Calculated properties

formula	space group	system	method	remark	result	experimental value
ordered Ta0.5Nb0.5TiSi2	Pmmm	P = 2.5 GPa	DFT-r2SCAN	-	density of states within about 0.2 eV of the Fermi level 0.482 states/eV per atom	-
crednerite MnCuO2	-	-	DFT-PBEsol	doubtful	density of states within about 0.2 eV of the Fermi level 0.101 states/eV per atom; spin polarisation near the Fermi level 47.30 %	-
delta-zirconium(II) hydride	-	-	WC	-	density of states within about 0.2 eV of the Fermi level 0.466 states/eV per atom; mean Fermi velocity 2.578 10⁵ m/s	-
Hf3S2Se3Te	P3m1	ε_biax = -1.2% in the (0001) plane	rev-vdW-DF2	-	density of states within about 0.2 eV of the Fermi level 0.150 states/eV per atom; energy relative to the unstrained cell 2.803 meV/atom; mean in-plane stress, positive in tension -1.599 GPa	-
Al2Ni	I4/mmm	ε_biax = -0.5% in the (001) plane	DFT-r2SCAN	-	density of states within about 0.2 eV of the Fermi level 0.259 states/eV per atom; mean Fermi velocity 7.928 10⁵ m/s	-
Cd4Sb2O	I4/mmm	-	DFT-PBE	-	density of states within about 0.2 eV of the Fermi level 0.282 states/eV per atom	-
Ag3Au	Pmmn	uniaxially strained by +1.2% along [010]	revPBE+D3(BJ)	-	density of states within about 0.2 eV of the Fermi level 0.234 states/eV per atom	-
RePbS2Se2	P3m1	P = 3 GPa	DFT-PBEsol	-	density of states within about 0.2 eV of the Fermi level 0.879 states/eV per atom	-
SnNiMn5Ge	Amm2	uniaxially strained by -0.5% along [001]	DFT-r2SCAN	-	density of states within about 0.2 eV of the Fermi level 0.721 states/eV per atom; spin polarisation near the Fermi level -33.98 %; largest spin moment on one atom 3.253 μB	-
In3NSb2	P3m1	-	DFT-PBE	-	density of states within about 0.2 eV of the Fermi level 0.260 states/eV per atom	-
PbCdH4	P4/mmm	at 4 GPa	DFT (LDA)	-	density of states within about 0.2 eV of the Fermi level 0.147 states/eV per atom	-
Cr2SrAs2	I4/mmm	uniaxially strained by +2.4% along [001]	DFT-r2SCAN	doubtful: it relaxed to a cell whose proportions differ from the given one's by over 8%	density of states within about 0.2 eV of the Fermi level 0.684 states/eV per atom; largest spin moment on one atom 3.404 μB; energy relative to the unstrained cell 0.348 meV/atom; uniaxial stress, positive in tension 0.157 GPa	unstrained Cr2SrAs2 (I4/mmm): ordered moment = 1.9 μB (polycrystal, for Cr, 12 K, neutron powder diffraction)